Calculated properties

[PBE] NaCl-type SnSe (110) surface, film thickness 4.2 Å: EA = 3.49 eV; vs expt.: SnSe (orthorhombic (GeS-type, Pnma)): electron affinity = 4.03 eV ((100) face, photoemission plus optical absorption)
[PBEsol] Mn2V2O7 (110) surface (C2/m, no. 12), film thickness 10.0 Å: EA = 4.92 eV; vs expt.: Mn2V2O7 (phase not stated): electron affinity = 3.9 eV (film, n-type, undoped, UPS and optical gap)
[HSE06@PBE] Ga3Al2P2As3 (100) surface (Imm2, no. 44), film thickness 6.0 Å: EA = 4.72 eV
[HSE06@PBE] ordered W0.5Mo0.5Se2 (Pmma, no. 51), 2D sheet, layer number N = 1: EA = 3.43 eV